Simulation summary

Measurements on ZrAl3 (I4/mmm) find a volume of 17.34 Å³/atom (diffraction).
Task: estimate the DFT (LDA) result for D023 zirconium trialuminide (space group I4/mmm).
Answer: volume 17 Å³/atom

Task: estimate the CHGNet 0.3.0 (machine-learned potential) result for a sheet of GeSe.
Answer: lowest optical phonon at the zone centre (negative if imaginary) 42.66 cm⁻¹

Measurements on LiCl (NaCl structure, Fm-3m) find a band gap of 9.5 eV (approximate value).
Q: What does r2SCAN+rVV10 give for tetragonal lithium chloride (space group I4/mmm)?
A: The theoretical smallest direct gap is 6.537 eV.

Task: estimate the DFT (LDA) result for monoclinic SnGe₃Se₃Te (space group Pm) (ε_[010] = -0.75%, uniaxial) (remark: doubtful).
Answer: mean electron effective mass 0.22 m_e

Q: What does DFT (LDA) give for hexagonal CrVTe₄ (space group P-6m2) (remark: doubtful: it includes the strain energy of another functional's geometry)?
A: The formation energy is -0.2 eV/atom.

Task: estimate the LAK result for V3Se4 (space group C2/m) (spins alternating (010) planes) (remark: doubtful: it includes the strain energy of another functional's geometry).
Answer: energy relative to the ferromagnetic start -82.78 meV per V atom

Task: estimate the DFT-PBE result for BiCu2InO4 (space group P2/m).
Answer: mean electron effective mass 0.57 m_e

Measurements on C (phase not stated) find a band gap of 5.48 eV (extrapolated to 0 K).
Task: estimate the DFT-r2SCAN result for lonsdaleite (C) (space group P63/mmc).
Answer: theoretical band gap 3.6 eV

Q: What does DFT-PBE give for hexagonal close-packed lanthanum metal?
A: The density of states within about 0.2 eV of the Fermi level is 2.026 states/eV per atom and the mean Fermi velocity is 3.282 10⁵ m/s.

Q: What does DFT-PBEsol give for monoclinic Ag₆GeMoS₈ (space group Pm)?
A: The lattice constant a is 6.611 Å, the lattice constant b is 7.733 Å, the lattice constant c is 6.806 Å, the density is 5.118 g/cm³, the mean distance to the nearest neighbour is 2.313 Å and the β of the conventional cell is 90.79 °.

Q: What does DFT-PBEsol give for monoclinic PtNi₄ (space group C2/m) (nonmagnetic calculation) (remark: doubtful)?
A: The density of states within about 0.4 eV of the Fermi level is 1.976 states/eV per atom.

Q: What does PET-OMat-S (machine-learned potential) give for tetragonal AlInB₂Sb₄ (space group P-4m2) (-1% isotropic strain within the (110) plane)?
A: The volume is 25 Å³/atom.

Q: What does DFT-PBE give for α-HFeO₂ (ε_[100] = +1.5%, uniaxial)?
A: The theoretical smallest direct gap is 0.455 eV.

Task: estimate the DFT-r2SCAN result for rhombohedral In₃Al₂As₃P₂ (space group R3m).
Answer: theoretical smallest direct gap 0.998 eV

Task: estimate the PET-MAD-S 1.6 (machine-learned potential) result for MgHgZn3Te5 (space group R3m).
Answer: bulk modulus 42 GPa

Task: estimate the DFT-PBEsol result for 4H-SiC (space group P63mc).
Answer: energy relative to the R3m structure -1.10 meV/atom